{"formula": "Sn3S2Se2Te2", "sg": "P-3m1", "case": "P3m1 order with 17% unlike pairs", "xc": "HSE06+D3(BJ)", "computed band gap [eV]": 0.00}
{"formula": "SnNS3", "sg": "R-3", "xc": "r2SCAN+rVV10", "a-axis length [Å]": 5.657, "unit cell dimension c [Å]": 21.63, "ρ_calc [g/cm3]": 3.805, "mean distance to the closest neighbouring atom [Å]": 1.898}
{"formula": "tetragonal Al₃CuCo₃W", "sg": "P4mm", "xc": "r²SCAN", "near-Fermi-level density of states (DOS, window half-width ≈ 0.2 eV) [states/eV per atom]": 0.737, "degree of spin polarisation around EF [%]": -36.12, "largest single-site spin moment (m_max) [Bohr magnetons]": 1.901}
{"formula": "monoclinic C₈H₈BrNSe₂", "sg": "P2₁", "case": "P = 2 GPa", "xc": "HSE06+D3(BJ)", "electron effective mass [m₀]": 1.91}
{"formula": "Ru₂Y₂O₇ pyrochlore", "xc": "r²SCAN", "remark": "doubtful: the average over energy may be far from the value at the Fermi level itself, and can even change the other way", "near-Fermi-level density of states (DOS, window half-width ≈ 0.4 eV) [states/eV per atom]": 0.241}
{"formula": "Au8Zn2Ga", "sg": "C2/m", "xc": "MACE-MPA-0 (machine-learned potential)", "lowest zone-centre optic mode frequency (negative when imaginary) [cm^-1]": 24.33}
{"formula": "tetragonal Al₄V", "sg": "I4/m", "xc": "r²SCAN", "remark": "without LO-TO splitting", "top zone-centre optical mode [cm^-1]": 371}
{"formula": "tetragonal B₂CSe", "sg": "I4̄2d", "xc": "HSE", "ρ_calc [g/cm3]": 4.812, "mean distance to the closest neighbouring atom [Å]": 1.767, "a-axis length [Å]": 4.299, "unit cell dimension c [Å]": 8.408, "avg. NN distance at the Se site (4 neighbors) [Å]": 2.081}
{"formula": "monoclinic ScKSiSe₂S₂", "sg": "P2₁", "xc": "MACE-MPA-0 (machine-learned potential)", "lowest zone-centre optic mode frequency (negative when imaginary) [cm^-1]": 54.04}
{"formula": "C16H12O2S9", "sg": "P-1", "experiment": "a = 6.556, b = 9.963, c = 16.133 Å (single crystal, 150 K, single-crystal X-ray diffraction, on the paper's own axes)", "xc": "rVV10", "a-axis length [Å]": 6.467, "unit-cell parameter b [Å]": 9.929, "unit cell dimension c [Å]": 16.11, "ρ_calc [g/cm3]": 1.781, "mean distance to the closest neighbouring atom [Å]": 1.310}
{"formula": "rhombohedral Pd₂Fe₂Mn₃", "sg": "R3m", "case": "with the lattice vectors of Mn₃Fe₂Co₂", "xc": "HSE", "computed band gap [eV]": 0.00}
{"formula": "trigonal SiBi₄Se₇", "sg": "P3̄m1", "case": "-4.5% biaxial strain in (0001), no Poisson relaxation", "xc": "r2SCAN+rVV10", "strain energy [meV/atom]": 43.68, "average in-plane normal stress (+ tensile, − compressive) [GPa]": -6.208}